Simulation summary

compound; space group; case; functional; volume [Å³/atom]; measured
NbS3SeSn2Te2; Cm; -; rVV10; 28.0; -
SrBi2O6; P-31m; +1% uniaxial strain along [11-20]; MACE-MPA-0+D3(BJ) (machine-learned potential); 16.3; unstrained SrBi2O6 (P-31m): volume = 15.77 Å³/atom (diffraction)
AuSnBi; I4mm; -; rev-vdW-DF2; 25.1; -
F2GaO8P2Sr2; P21/c; (001)-plane biaxial strain: +1.5%; PET-OMAD-S+D3(BJ) (machine-learned potential); 12.7; -
In8N7Sb; P-4m2; -; PBEsol; 17.2; -
MnNi7; Fm-3m; -; PBEsol; 10.6; -
S2Te4Ti3; P3m1; -; r²SCAN+D3(BJ); 24.5; -
GaAl3N2As2; Cm; -1% biaxial strain in the (010) plane; r2SCAN; 15.5; -